{"formula": "Mg2InGa", "sg": "P4/mmm", "xc": "AM05", "density of states within about 0.4 eV of the Fermi energy [states/eV per atom]": 0.374}
{"formula": "MgPSe3", "case": "Si substituting for P in a sheet, 12.5% Si", "xc": "r2SCAN+D4", "remark": "doubtful", "total spin moment per cell [Bohr magnetons]": 1}
{"formula": "Li2Ta3N5", "sg": "C2/m", "case": "(110) surface, 7.7 Å film", "xc": "SG4", "remark": "doubtful: it includes the strain energy of another functional's geometry", "surface formation energy [J/m²]": 1.5}
{"formula": "LuMn4Al8", "sg": "C2/m", "case": "tin at the aluminum position (Sn_Al) (14-fold site), 1 of 16 replaced", "xc": "hybrid DFT (HSE06)", "remark": "doubtful: the cell isn't fully relaxed", "ΔE_sub [eV]": 0.6}
{"formula": "CoC14N2H18O5", "sg": "Pm", "case": "phosphorus at the oxygen position (P_O) (site 1 of 5), 1 of 5 replaced", "xc": "DFT (r2SCAN)", "total spin moment per cell [Bohr magnetons]": 2, "largest local magnetic moment (spin contribution) [Bohr magnetons]": 2.085}
{"formula": "CuAsF5", "sg": "C2/c", "xc": "r2SCAN+D3(BJ)-ATM", "remark": "not the ground state", "largest local magnetic moment (spin contribution) [Bohr magnetons]": 0.788}
{"formula": "(110)-oriented RuPt4Pd surface", "sg": "P4/mmm", "case": "film thickness 7.7 Å", "xc": "r2SCAN+D3(BJ)", "surface formation energy [J/m²]": 2.7}
{"formula": "BaGa2Se4", "sg": "Cccm", "xc": "AM05", "me* [m_e]": 0.36}
{"formula": "Au3CuIn2", "sg": "P4mm", "case": "gallium at the indium position (Ga_In) (next to 6 Au and 4 Cu), 1 of 8 replaced", "xc": "DFT (r2SCAN)", "unit-cell parameter a [Å]": 3.596, "c lattice constant [Å]": 8.406, "mean dopant–neighbour distance over the 10 closest atoms [Å]": 2.807, "volumetric strain based on volume per atom [%]": -1.271}
{"formula": "YSc2Al", "sg": "P4mm", "xc": "PET-OMat-S (machine-learned potential)", "lowest ω_opt(Γ) (< 0 if imaginary) [cm⁻¹]": 118.1}
{"formula": "Nb3Au", "sg": "Pm-3n", "case": "Ga substituting for Au, 1 in 8", "xc": "SG4", "density of states within about 0.4 eV of the Fermi energy [states/eV per atom]": 1.123}
{"formula": "(11-20)-oriented NaYTl2Cl6 surface", "sg": "R-3", "case": "film thickness 3.8 Å", "xc": "DFT (r2SCAN)", "EA [eV]": 3.2}
{"formula": "Cd2Hg2ZnS5", "sg": "I-4m2", "xc": "r2SCAN+SOC", "harmonic mean of the directional hole effective masses [m_e]": 0.259}
{"formula": "Pb2CdS3", "sg": "Cmcm", "case": "(001) surface, 8.7 Å film", "xc": "DFT-PBEsol", "ionization potential (IP) [eV]": 4.6}
{"formula": "(110)-oriented Ti8C2N3 surface", "sg": "C2/m", "case": "film thickness 5.1 Å", "xc": "DFT-PBEsol", "density of states within about 0.2 eV of the Fermi energy [states/eV per atom]": 1.188}
{"formula": "HfTaS2Se2", "sg": "P2/m", "xc": "rev-vdW-DF2", "V/N [Å3/atom]": 22}
{"formula": "HfZrSSe3", "sg": "Cm", "xc": "r2SCAN+D3(BJ)", "unit-cell parameter a [Å]": 13.85, "unit-cell parameter b [Å]": 3.734, "c lattice constant [Å]": 6.465, "calculated density [g/cm^3]": 6.049, "mean NN distance [Å]": 2.606, "cell angle beta (conventional cell) [degrees]": 117.8}
{"formula": "CaRuRhC2", "sg": "I-4m2", "xc": "r2SCAN-L", "density of states within about 0.4 eV of the Fermi energy [states/eV per atom]": 0.355}
{"formula": "Co3PdN", "sg": "Pm-3m", "xc": "DFT (r2SCAN)", "density of states within about 0.4 eV of the Fermi energy [states/eV per atom]": 0.626, "spin polarization near the Fermi level [%]": -75.56, "largest local magnetic moment (spin contribution) [Bohr magnetons]": 1.793, "expt.": "Co3PdN (Pm-3m): ordered moment 1.2 μB (film, for Co, magnetometry)"}
{"formula": "MgZrNi", "sg": "P-62m", "xc": "DFT (r2SCAN)", "calculated band-gap energy [eV]": 0.0}
{"formula": "CaLa2Zn", "sg": "P4mm", "xc": "DFT (r2SCAN)", "density of states within about 0.2 eV of the Fermi energy [states/eV per atom]": 1.159, "Fermi velocity averaged over the Fermi surface [10⁵ m/s]": 2.889}
{"formula": "WPt2Ni", "sg": "I4/mmm", "xc": "MACE-MPA-0 (machine-learned potential)", "lowest ω_opt(Γ) (< 0 if imaginary) [cm⁻¹]": 120.4}
{"formula": "Ga4PAs2Sb", "sg": "P-42m", "case": "germanium at the arsenic position (Ge_As), 1 of 8 replaced", "xc": "DFT (r2SCAN)", "unit-cell parameter a [Å]": 5.737, "c lattice constant [Å]": 5.719, "mean dopant–neighbour distance over the 4 closest atoms [Å]": 2.435, "volumetric strain based on volume per atom [%]": -0.028}
{"formula": "Zr3Te", "sg": "P4/mmm", "xc": "r2SCAN+D3(BJ)-ATM", "density of states within about 0.2 eV of the Fermi energy [states/eV per atom]": 0.730, "Fermi velocity averaged over the Fermi surface [10⁵ m/s]": 3.856}
{"formula": "(110)-oriented Hf3Sb surface", "sg": "I-4", "case": "film thickness 15.7 Å", "xc": "DFT (r2SCAN)", "mean NN distance [Å]": 2.873, "slab thickness d between the centres of the outermost atoms [Å]": 13.88, "minimum nearest-neighbour distance [Å]": 2.822}
{"formula": "Hf2TiTe6", "case": "freestanding sheet", "xc": "DFT (r2SCAN)", "unit-cell parameter a [Å]": 3.939, "unit-cell parameter b [Å]": 20.47, "out-of-plane distance between the outermost atoms [Å]": 3.528}
{"formula": "MoReS4", "sg": "Pc", "case": "freestanding sheet, 1 ML", "xc": "optB88-vdW", "WF [eV]": 4.6}
{"formula": "Ba2FeGe2O7", "sg": "P-421m", "xc": "DFT (r2SCAN)", "calculated widest gap in the density of states around EF [eV]": 1.494, "calculated HOMO-LUMO gap [eV]": 0.536}
{"formula": "FrRuF6", "sg": "R-3m", "xc": "r2SCAN+D3(BJ)-ATM", "largest local magnetic moment (spin contribution) [Bohr magnetons]": 1.839}
{"formula": "Ta5Nb3Si6", "sg": "Amm2", "xc": "DFT (r2SCAN)", "calculated band-gap energy [eV]": 0.0}
{"formula": "CuAl2-type FeGe2", "case": "tantalum at the germanium position (Ta_Ge), 1 of 16 replaced", "xc": "AM05", "density of states within about 0.4 eV of the Fermi energy [states/eV per atom]": 0.607, "spin polarization near the Fermi level [%]": -25.49, "total spin moment per cell [Bohr magnetons]": 9.002, "largest local magnetic moment (spin contribution) [Bohr magnetons]": 1.410}
{"formula": "Ti2PtNi2", "sg": "P4/mbm", "xc": "HISS", "calculated band-gap energy [eV]": 0.0}